DFT results

intermetallic CoCu6 (R-3m, no. 166) by vdW-DF2 => net magnetization 0.19 μB per atom
SrBiFeNbO6 (R3), -2.25% biaxial strain in the (0001) plane, other dimensions held by PBE0-1/3 => net magnetization 0.40 μB per atom
Fe2AlB2 MAB phase, [100] axis strained uniaxially by +3.6% by HSE06 => net magnetization 0.64 μB per atom; vs experimental value: unstrained Fe2AlB2 (Cmmm): saturation moment per atom = 0.48 μB (2 K, saturation magnetisation)
titanium(III) nitride (P-6m2, no. 187) by HSE06 => net magnetization 0.47 μB per atom
lithium rhodium oxide Li5RhO4 (C2/m, no. 12) by PBEsol => net magnetization 0.20 μB per atom
dimanganese nitride (P-31m, no. 162) by LDA => net magnetization 1.29 μB per atom
intermetallic MnFe4Pt3Pd4 (Pmmm, no. 47) by rMS-RPBEl (remark: not the ground state) => net magnetization 1.61 μB per atom
AlVCl4I2 (C2/m, no. 12), in the unit cell of VCrCl4I2 by rVV10 => net magnetization 0.25 μB per atom
Mn2CoCd (F-43m) by HSE06 (remark: not the ground state) => net magnetization 2.57 μB per atom
niobium vanadium carbide Nb2VC (P63/mmc, no. 194) by rSCAN => net magnetization 0.51 μB per atom
barium copper titanium hydride BaCuTiH6 (F-43m, no. 216) by LDA (remark: doubtful: the cells may differ in a second way, such as a distortion that only some of them made, so their differences needn't come from the stated change) => net magnetization 0.12 μB per atom
Co4Pd3Ni (Immm) by r²SCAN-L => net magnetization 1.13 μB per atom
intermetallic TiFe4Ir (F-43m, no. 216), [001] axis strained uniaxially by +2.4% by PBEsol => net magnetization 1.15 μB per atom
Fe3Zn (I4/mmm) by PBEsol+SOC => net magnetization 1.73 μB per atom
intermetallic CoNi5 (C2/m, no. 12) by r²SCAN-L => net magnetization 0.83 μB per atom
Co2Pd2Pt3 (Imm2) by PBEsol => net magnetization 0.81 μB per atom